| compound | space group | case | method | result | lab value |
|---|---|---|---|---|---|
| In2MgSe4 | R-3m | - | r²SCAN+rVV10 | phononic thermal conductivity κ_ph parallel to the crystallographic a axis at 300 K from the BTE at the r2SCAN level 8.90 W/mK; b-axis lattice thermal conductivity at 300 K from the Boltzmann transport equation with r2SCAN 8.90 W/mK; phonon thermal conductivity along the c axis at 300 K from r2SCAN Boltzmann transport calculations 1.45 W/mK; cutoff MFP giving half of the total lattice thermal conductivity at 300 K by the BTE with the r2SCAN meta-GGA 47.8 nm; κ_L (avg., isotopically pure, 300 K, r2SCAN-BTE) 6.52 W/mK; fractional four-phonon contribution to the inverse lifetime of heat-carrying phonons at 300 K from Boltzmann transport theory at the r2SCAN level 15.0 % | - |
| N6Ta5 | P6_3/mcm | - | the Boltzmann equation for a metal (on r²SCAN's electron-phonon coupling, with PBEsol's spin-orbit correction) | electronic mean free path ℓ at T = 300 K from r²SCAN, with any spin–orbit coupling correction included 1.3 nm; intrinsic (phonon-limited) resistivity ρ at 300 K 156.53 μΩ·cm; r2SCAN resistivity of a square wire of width 8 nm at 300 K, including any spin-orbit correction 132.0 μΩ·cm; Drude relaxation time at 300 K (r2SCAN, with any spin-orbit correction) 3.7 fs; ρ_max/ρ_min over directions (r2SCAN, SOC-corrected where applicable) 1.50; lowest principal value of ρ_e-ph at 300 K from r2SCAN with any correction for spin-orbit interaction 121.73 μΩ·cm | - |
| CaPbSe2 | R-3m | - | r²SCAN+rVV10 | enthalpy of formation -1.5 eV atom⁻¹ | - |
| brookite O2Ti | Pbca | gap: HSE06, wavelength: 589, thickness: 500 | r²SCAN with independent particles and HSE06's gap, at long wavelengths | static refractive index in the independent-particle approximation 2.37; Δn(ω→0) in the IPA 0.080 | refractive index 2.59 (brookite), size of the birefringence 0.117 (brookite, single crystal, at 589 nm, natural mineral, gamma minus alpha) |
| Be2C3Si2 | R3m | - | DFT-HSE06 | enthalpy of formation -0.1 eV atom⁻¹ | - |
| AsBCa2N4 | I-4 | - | DFT-HSE06 | computed E_gap 4.7 eV | - |
| AlGa2GeOsTc | C2 | - | DFT-r2SCAN | density ρ 10.32 g/cm³; energy above the lowest-energy combination of other phases 54 meV/atom; cohesive energy (E_coh) 4.90 eV atom⁻¹ | - |
| SSn | P2_13 | - | r²SCAN+rVV10 | volume 27 A^3/atom | SSn (Pnma): volume 24.19 Å³/atom (diffraction) |
| Au2CuTe4V | P-42m | - | DFT-r2SCAN | density ρ 7.35 g/cm³; energy above the lowest-energy combination of other phases 34 meV/atom; cohesive energy (E_coh) 3.30 eV atom⁻¹ | - |
| CdGa2GeN4 | I-42m | - | r²SCAN+rVV10 | magnetic moment per atom 0.0 μ_B/atom | - |
| Be4Te5Zn | I-4m2 | temperature: 300 | DFT-r2SCAN | phonon thermal conductivity along the c axis at 300 K from r2SCAN Boltzmann transport calculations 14.18 W/mK | - |
| AlCr2Ge3 | C2 | double counting: fixed, bands: r2scan, kelvin: 600 | r²SCAN+DMFT at 600 K with a fixed double counting, paramagnetic, with an assumed rate for phonons | DMFT-calculated specific electrical resistance at 600 K 290 μΩ·cm | - |